Calculations on 4H-germanium [P6₃/mmc] (under uniaxial strain of -1.6% in the [112̄0] direction) with QSGW (remark: doubtful) yield a theoretical band gap of 0.61 eV.

With GW (G₀W₀@PBE), we obtain for ordered Mg₀.₅Zn₀.₅O [Cm] a theoretical band gap of 3.65 eV. Experiment gives Mg0.5Zn0.5O (alloy, P63mc) a band gap of 4.5 eV (film).

With GGA-PBEsol, we obtain for ordered Ba₀.₇₅Sr₀.₂₅O [Cmmm] a theoretical band gap of 1.91 eV.

With WC, we obtain for Li2CdF6 [Fm-3m] (remark: doubtful: a missing or small moment may come from starting with too little spin, or none) a theoretical band gap of 0.00 eV.